First-principles data

Task: estimate the GFN1-xTB (tight binding) result for ordered Sn0.25Si0.75 (space group #115) (ε_biax = -1.5% in the (001) plane).
Answer: volume 23.8 Å3/atom

Q: What does PET-OMAD-S (machine-learned potential) give for ordered CdS0.5Te0.5 (space group #156) (ε_biax = -0.75% in the (0001) plane)?
A: The volume is 29.0 Å3/atom.

Task: estimate the r2SCAN result for LaNi4Cu (space group #187).
Answer: volume 14.2 Å3/atom

Task: estimate the PW91 result for stannite Cu2HgSiTe4 (space group #121).
Answer: volume 28.7 Å3/atom

Task: estimate the MACE-MPA-0 (machine-learned potential) result for Sc3Ga2N5 (space group C2/m).
Answer: volume 10.8 Å3/atom

Task: estimate the PET-OMAD-S (machine-learned potential) result for Cd4S2SeTe (space group #65).
Answer: volume 22.3 Å3/atom

Task: estimate the RPBE result for Na2LiF3 (space group #164) (ε_biax = -1% in the (0001) plane).
Answer: volume 12.1 Å3/atom

Q: What does PET-MAD-S 1.6 (machine-learned potential) give for Ta2O5 (space group #139)?
A: The volume is 18.7 Å3/atom.
When Ta2O5 (Pmmm) is measured, the volume is 12.73 Å³/atom (diffraction).

Task: estimate the r2SCAN result for InPb4Te5 (space group #139).
Answer: volume 34.1 Å3/atom

Q: What does GFN1-xTB (tight binding) give for ordered In0.4Al0.6As (space group #160)?
A: The volume is 23.6 Å3/atom.

Task: estimate the PBEsol result for CoGa3 (space group P42/mnm).
Answer: volume 15.1 Å3/atom
In the lab, CoGa3 (P42/mnm) shows a volume of 15.60 Å³/atom (diffraction).

Q: What does PBE give for B2 RuGa (space group #221)?
A: The volume is 13.9 Å3/atom.
Experimentally, it has a volume of 13.64 Å³/atom (diffraction).